{"compound": "Ba6FIn2N", "space_group": "Fm-3m, cubic", "system": "-1.2% strain applied along the [001] axis", "method": "PBEsol", "volume [Å³/atom]": 33.1}
{"compound": "Ca2CoV2O8", "space_group": "Cmce", "method": "PBE+U", "largest spin moment on one atom [μB]": 2.710}
{"compound": "B3 MgS", "method": "PET-OMat-S+D3(BJ) (machine-learned potential)", "volume [Å³/atom]": 22.2, "measured": "MgS (Fm-3m): volume = 17.61 Å³/atom (diffraction)"}
{"compound": "TiAuCu2", "space_group": "P4/mmm", "system": "-3% biaxial strain in the (001) plane, other dimensions held", "method": "MACE-MPA-0 (machine-learned potential)", "energy relative to the unstrained cell [meV/atom]": 25.73, "mean in-plane stress, positive in tension [GPa]": -10.27}